Calculated properties

We ran PET-OMat-S+D3(BJ) (machine-learned potential) on ordered MgSb0.5P1.5 [Cmc21] and found that its modulus of rigidity (Hill average) is 22.27 GPa, its VRH-averaged elastic modulus E is 59.17 GPa, its VRH Poisson's ratio is 0.329, its polycrystalline longitudinal sound velocity is 5.414 km/s, its polycrystalline shear wave velocity is 2.735 km/s and its θ_D^el is 314.4 K.
We ran EAM (force field) on MoPt3 [R-3m] and found that its modulus of rigidity (Hill average) is 45.07 GPa, its VRH-averaged elastic modulus E is 127.0 GPa, its elastic constant C11 is 317.8 GPa, its elastic constant C12 is 202.5 GPa, its elastic constant C13 is 183.2 GPa and its elastic constant C33 is 324.0 GPa.
When BaBiO6Rh [P-31c] is calculated with MACE-MPA-0 (machine-learned potential), the modulus of rigidity (Hill average) is 20.00 GPa, the VRH-averaged elastic modulus E is 54.58 GPa, the maximum zone-centre vibrational frequency of the computational cell is 551.1 cm⁻¹, the energy difference ΔE with respect to the P312 ordered configuration is 0.172 meV atom⁻¹, the VRH Poisson's ratio is 0.364 and the polycrystalline longitudinal sound velocity is 4.005 km/s.
When CdInPS [R3m] is calculated with DFT-PBEsol, the modulus of rigidity (Hill average) is 25.00 GPa, the VRH-averaged elastic modulus E is 66.31 GPa, the elastic constant C11 is 104.0 GPa, the elastic constant C12 is 46.25 GPa and the elastic constant C13 is 40.48 GPa.
When wolframite-type iron orthovanadate is calculated with SevenNet-l3i5 (machine-learned potential), the modulus of rigidity (Hill average) is 56.75 GPa, the VRH-averaged elastic modulus E is 153.0 GPa, the VRH Poisson's ratio is 0.348, the polycrystalline longitudinal sound velocity is 7.289 km/s, the polycrystalline shear wave velocity is 3.521 km/s and the θ_D^el is 541.1 K.
When Al3S2 [R-3m] is calculated with DFT-r2SCAN, the modulus of rigidity (Hill average) is 11.60 GPa, the VRH-averaged elastic modulus E is 33.07 GPa and the VRH Poisson's ratio is 0.425.
When CoPd3 [P63/mmc] is calculated with PET-OMat-S (machine-learned potential), the modulus of rigidity (Hill average) is 48.35 GPa, the VRH-averaged elastic modulus E is 131.9 GPa, the elastic constant C11 is 237.5 GPa, the elastic constant C12 is 142.1 GPa, the elastic constant C13 is 105.2 GPa and the elastic constant C33 is 277.7 GPa.
When LaS4V [I41/a] is calculated with DFT-PBEsol, the modulus of rigidity (Hill average) is 14.00 GPa, the VRH-averaged elastic modulus E is 39.27 GPa, the elastic constant C11 is 89.42 GPa, the elastic constant C12 is 55.20 GPa and the elastic constant C13 is 55.49 GPa.
We ran DFT-r2SCAN on K2GeI6 [I4/m] (remark: doubtful: the cell is unstable against strain in DFT) and found that its modulus of rigidity (Hill average) is 4.19 GPa, its VRH-averaged elastic modulus E is 11.35 GPa, its elastic constant C11 is 16.95 GPa, its elastic constant C12 is 10.30 GPa, its elastic constant C13 is 10.52 GPa and its elastic constant C33 is 20.67 GPa.
We ran SevenNet-0 (machine-learned potential) on Co2YZn [Pmma] and found that its modulus of rigidity (Hill average) is 26.59 GPa, its VRH-averaged elastic modulus E is 71.55 GPa, its VRH Poisson's ratio is 0.345, its polycrystalline longitudinal sound velocity is 3.995 km/s, its polycrystalline shear wave velocity is 1.941 km/s and its θ_D^el is 257.6 K.
We ran PET-OMat-S (machine-learned potential) on ordered Ba0.5Sr0.5Mg2.5Hg2.5 [Pmmm] and found that its modulus of rigidity (Hill average) is 10.78 GPa, its VRH-averaged elastic modulus E is 29.21 GPa, its VRH Poisson's ratio is 0.354, its polycrystalline longitudinal sound velocity is 2.614 km/s, its polycrystalline shear wave velocity is 1.242 km/s and its θ_D^el is 139.2 K.
We ran SevenNet-l3i5 (machine-learned potential) on O6Sr2TiW [C2/m] and found that its modulus of rigidity (Hill average) is 41.13 GPa, its VRH-averaged elastic modulus E is 113.1 GPa, its VRH Poisson's ratio is 0.375, its polycrystalline longitudinal sound velocity is 5.642 km/s, its polycrystalline shear wave velocity is 2.526 km/s and its θ_D^el is 361.2 K.
When N4ScTi3 [P63/mmc] (in the unit cell of YTi3N4) is calculated with MACE-MPA-0 (machine-learned potential), the modulus of rigidity (Hill average) is 128.5 GPa, the VRH-averaged elastic modulus E is 310.9 GPa, the elastic constant C11 is 365.1 GPa, the elastic constant C12 is 90.84 GPa, the elastic constant C13 is 79.93 GPa and the elastic constant C33 is 378.7 GPa.
When N4Rb2TiW [I-4] is calculated with DFT-HSE06 (remark: doubtful: the cell is unstable against strain in DFT), the modulus of rigidity (Hill average) is 14.37 GPa, the VRH-averaged elastic modulus E is 39.77 GPa, the elastic constant C11 is 117.4 GPa, the elastic constant C12 is 14.23 GPa, the elastic constant C13 is 41.07 GPa and the elastic constant C33 is 87.13 GPa.
We ran PET-OMat-S (machine-learned potential) on Co2Cu2Pt3 [R3m] and found that its modulus of rigidity (Hill average) is 81.15 GPa, its VRH-averaged elastic modulus E is 212.8 GPa, its elastic constant C11 is 342.5 GPa, its elastic constant C12 is 135.1 GPa, its elastic constant C13 is 111.3 GPa and its elastic constant C33 is 295.0 GPa.
We ran MACE-MPA-0 (machine-learned potential) on Rb2PdO2 [Immm] and found that its modulus of rigidity (Hill average) is 13.82 GPa, its VRH-averaged elastic modulus E is 37.55 GPa, its VRH Poisson's ratio is 0.359, its polycrystalline longitudinal sound velocity is 3.419 km/s, its polycrystalline shear wave velocity is 1.605 km/s and its θ_D^el is 201.0 K.
We ran PET-OMAD-S (machine-learned potential) on Li4SnS4 (lithium orthothiostannate) [I-42m] and found that its modulus of rigidity (Hill average) is 11.45 GPa, its VRH-averaged elastic modulus E is 29.09 GPa, its elastic constant C11 is 54.51 GPa, its elastic constant C12 is 15.24 GPa, its elastic constant C13 is 16.20 GPa and its elastic constant C33 is 17.63 GPa.
When ordered Cd0.25Mg0.75O [Pmm2] is calculated with DFT-PBEsol, the modulus of rigidity (Hill average) is 37.55 GPa, the VRH-averaged elastic modulus E is 101.7 GPa, the median optical excitation energy is 7.592 eV, the VRH Poisson's ratio is 0.354 and the polycrystalline longitudinal sound velocity is 6.433 km/s.
When Br6GaTi [R-3] is calculated with SevenNet-0 (machine-learned potential), the modulus of rigidity (Hill average) is 12.31 GPa, the VRH-averaged elastic modulus E is 29.16 GPa, the elastic constant C11 is 26.62 GPa, the elastic constant C12 is 3.01 GPa, the elastic constant C13 is 10.50 GPa and the elastic constant C33 is 46.67 GPa.
We ran PET-OMAD-S (machine-learned potential) on AuPbZn2 [P4/mmm] and found that its modulus of rigidity (Hill average) is 9.44 GPa, its VRH-averaged elastic modulus E is 27.10 GPa, its elastic constant C11 is 89.13 GPa, its elastic constant C12 is 73.98 GPa, its elastic constant C13 is 59.67 GPa and its elastic constant C33 is 79.41 GPa.
We ran PET-OMAD-S (machine-learned potential) on Ge3SeTe2 [P3m1] and found that its modulus of rigidity (Hill average) is 25.39 GPa, its VRH-averaged elastic modulus E is 63.16 GPa, its elastic constant C11 is 91.29 GPa, its elastic constant C12 is 24.29 GPa, its elastic constant C13 is 28.80 GPa and its elastic constant C33 is 44.12 GPa.
When LiO2Ta [R3m] is calculated with DFT-PBEsol, the modulus of rigidity (Hill average) is 89.65 GPa, the VRH-averaged elastic modulus E is 228.4 GPa, the elastic constant C11 is 475.4 GPa, the elastic constant C12 is 111.4 GPa and the elastic constant C13 is 37.08 GPa.
We ran PET-OMAD-S (machine-learned potential) on Au2CuSn4 [C2/m] and found that its modulus of rigidity (Hill average) is 16.34 GPa, its VRH-averaged elastic modulus E is 45.56 GPa, its VRH Poisson's ratio is 0.394, its polycrystalline longitudinal sound velocity is 3.052 km/s, its polycrystalline shear wave velocity is 1.277 km/s and its θ_D^el is 153.3 K.
We ran DFT-PBEsol on BiCaPSr2 [P4/mmm] and found that its modulus of rigidity (Hill average) is 24.73 GPa, its VRH-averaged elastic modulus E is 60.12 GPa, its elastic constant C11 is 91.27 GPa, its elastic constant C12 is 4.98 GPa, its elastic constant C13 is 7.34 GPa and its elastic constant C33 is 95.17 GPa.
We ran PET-OMat-S (machine-learned potential) on CsFe2P2 [I4/mmm] (in the unit cell of CsFe2As2) and found that its modulus of rigidity (Hill average) is 28.25 GPa, its VRH-averaged elastic modulus E is 64.02 GPa, its elastic constant C11 is 88.63 GPa, its elastic constant C12 is 12.66 GPa, its elastic constant C13 is 10.32 GPa and its elastic constant C33 is 38.29 GPa.
When AlRu6Ti5 [Immm] is calculated with MACE-MPA-0 (machine-learned potential), the modulus of rigidity (Hill average) is 120.2 GPa, the VRH-averaged elastic modulus E is 308.8 GPa, the VRH Poisson's ratio is 0.284, the polycrystalline longitudinal sound velocity is 6.896 km/s, the polycrystalline shear wave velocity is 3.786 km/s and the θ_D^el is 516.5 K.
When GePbS2 [P4/mmm] is calculated with GAM, the modulus of rigidity (Hill average) is 31.63 GPa, the VRH-averaged elastic modulus E is 77.93 GPa, the elastic constant C11 is 88.60 GPa, the elastic constant C12 is 37.31 GPa and the elastic constant C13 is 19.24 GPa.
When Ag2BaGa3 [P6/mmm] is calculated with PET-OMAD-S (machine-learned potential), the modulus of rigidity (Hill average) is 30.57 GPa, the VRH-averaged elastic modulus E is 78.61 GPa, the elastic constant C11 is 97.40 GPa, the elastic constant C12 is 40.38 GPa, the elastic constant C13 is 39.58 GPa and the elastic constant C33 is 118.4 GPa.
When wolframite-type magnesium molybdate [P2/c] is calculated with SevenNet-l3i5 (machine-learned potential), the modulus of rigidity (Hill average) is 46.54 GPa, the VRH-averaged elastic modulus E is 124.7 GPa, the VRH Poisson's ratio is 0.339, the polycrystalline longitudinal sound velocity is 6.535 km/s, the polycrystalline shear wave velocity is 3.223 km/s and the θ_D^el is 478.9 K.
When Ba5MgSTe5 [Cm] is calculated with PET-OMat-S+D3(BJ) (machine-learned potential), the modulus of rigidity (Hill average) is 17.15 GPa, the VRH-averaged elastic modulus E is 43.58 GPa, the VRH Poisson's ratio is 0.271, the polycrystalline longitudinal sound velocity is 3.316 km/s, the polycrystalline shear wave velocity is 1.859 km/s and the θ_D^el is 182.4 K.
We ran rev-vdW-DF2 on ordered Hf0.5Ti0.5SSe [P2/m] (in the unit cell of HfZrS2Se2) and found that its modulus of rigidity (Hill average) is 20.97 GPa, its VRH-averaged elastic modulus E is 48.72 GPa and its VRH Poisson's ratio is 0.162.
When YVO4 (yttrium vanadate) [I41/amd] is calculated with MACE-MPA-0 (machine-learned potential), the modulus of rigidity (Hill average) is 47.39 GPa, the VRH-averaged elastic modulus E is 127.0 GPa, the elastic constant C11 is 220.7 GPa, the elastic constant C12 is 55.13 GPa, the elastic constant C13 is 90.53 GPa and the elastic constant C33 is 299.2 GPa. In the lab, it shows a Young's modulus of 133 GPa, a C11 of 244.5 GPa (zircon, 300 K, ultrasonic), a C12 of 48.9 GPa, a C13 of 81.2 GPa and a C33 of 313.7 GPa (zircon, 300 K, ultrasonic).